Calculated properties

compound & space group & system & method & remark & result & experiment \\
\hline
Nb2W5 & No. 166 & - & MACE-MPA-0 (machine-learned potential) & - & bulk modulus 324 GPa & - \\
Nb2ReTe6 & No. 12 & - & r²SCAN+D3(BJ) & - & mean distance from the Re site to its 6 nearest neighbours 2.780 Å & - \\
La2Fe2O3S2 & I4/mmm & spins alternating (101) planes & MVS & - & largest spin moment on one atom 3.454 μB & La2Fe2O3S2 (anti-Sr2MnO2Mn2Sb2 type, tetragonal, I4/mmm): ordered moment 3.3 μB (for Fe, 1.8 K, neutron powder diffraction) \\
SiSb4Te7 & No. 164 & - & HSE06 hybrid DFT & - & computed smallest direct gap 0.526 eV & - \\
Ba2CuFeO3S & P4/nmm & on the lattice of Sr2CuFeO3S & r2SCAN meta-GGA & - & density of states within about 0.4 eV of the Fermi level 0.187 states/eV per atom; spin polarisation near the Fermi level -71.93 %; largest spin moment on one atom 3.786 μB & - \\
NaPb2GaO4 & No. 121 & - & r2SCAN meta-GGA & - & computed band gap 1.2 eV & - \\
Ca6AlSnO2 & No. 225 & - & DFT-LDA & - & density of states within about 0.2 eV of the Fermi level 0.646 states/eV per atom & - \\
SrGe2I6 & No. 12 & +2% biaxial strain in the (001) plane, other dimensions held & r2SCAN meta-GGA & - & mean electron mass 0.53 electron masses & - \\
MgZrPd2 & Cmmm & +4.5% biaxial strain in the (100) plane & revTPSS & - & density of states within about 0.2 eV of the Fermi level 0.754 states/eV per atom & - \\
Nb2SnSe6 & C2/m & - & r²SCAN+rVV10 & - & energy of formation -0.8 eV per atom & - \\
Mo3Co2NiSi3 & No. 156 & - & PET-OMat-S (machine-learned potential) & - & energy of formation 0.0 eV per atom & - \\
Pb2RuBiO6 & Fm-3m & on the lattice of Ba2RuBiO6 & HSE06 hybrid DFT & - & net moment 0.3 μB per atom & - \\
Sr2LaTaO6 & No. 12 & - & r2SCAN meta-GGA & - & mean electron mass 0.80 electron masses & - \\
HfNi4Cd & No. 216 & - & HISS+SOC & - & volume 13 Å³ per atom & - \\
CdCu2I4 & No. 121 & - & DFT-LDA & - & mean electron mass 0.19 electron masses & - \\
CaAuAl4Ge2 & No. 166 & - & AM05 & - & computed band gap 0.0 eV & - \\
CaPt2AlSn & No. 129 & -2% uniaxial strain along [110] & CHGNet 0.3.0 (machine-learned potential) & - & energy relative to the unstrained cell 0.554 meV/atom; uniaxial stress, positive in tension -0.509 GPa & - \\
NaNiO2 & No. 13 & - & DFT (PBEsol) & - & energy of formation -1.2 eV per atom & - \\
CoGe2 & No. 136 & - & DFT-LDA & doubtful: it includes the strain energy of another functional's geometry & energy relative to the I4/mcm structure 74.25 meV/atom & - \\
C7H9N & No. 15 & at 3 GPa & r²SCAN+D3(BJ) & doubtful: the cell isn't fully relaxed; without LO-TO splitting & top optical phonon 3186 cm⁻¹ & - \\
Cr4Al11 & P-1 & - & DFT (PBEsol) & - & density of states within about 0.4 eV of the Fermi level 0.573 states/eV per atom; spin polarisation near the Fermi level -14.95 %; largest spin moment on one atom 1.451 μB & - \\
TiRuPtCu & Pmmm & at 6 GPa & MACE-MPA-0 (machine-learned potential) & - & volume 14 Å³ per atom & - \\
CePt & No. 221 & - & PET-OMat-S (machine-learned potential) & - & bulk modulus 86 GPa & - \\
LaAsS4 & No. 88 & - & HSE06 hybrid DFT & - & computed smallest direct gap 1.577 eV & - \\
WSBr4 & No. 2 & at 0.5 GPa & rev-vdW-DF2 & doubtful & hole mass (harmonic mean over directions) 1.406 m_e & - \\
Nb2RuCo3 & No. 166 & - & DFT (PBEsol) & - & volume 13 Å³ per atom & - \\
WTa6 & No. 139 & - & EAM (force field) & - & shear modulus (Hill average) 75.35 GPa; Young's modulus (Hill average) 201.2 GPa; elastic constant C11 272.6 GPa; elastic constant C12 166.4 GPa; elastic constant C13 167.2 GPa; elastic constant C33 288.0 GPa & - \\
C11H24Cl6Ga2Te2 & No. 2 & - & HSE06+D3 & - & computed band gap 5.1 eV & - \\
Mg2AlTaO6 & No. 146 & - & r²SCAN+rVV10 & doubtful: it includes the strain energy of another functional's geometry & energy of formation -3.2 eV per atom & - \\
UFe4Al8 & No. 139 & - & DFT-LDA & - & net moment 0.4 μB per atom & - \\
NiMoCl6 & R-3 & - & DFT (PBEsol) & without LO-TO splitting & top optical phonon 350 cm⁻¹ & - \\
CrCo5 & No. 38 & - & MACE-MPA-0 (machine-learned potential) & - & volume 11 Å³ per atom & - \\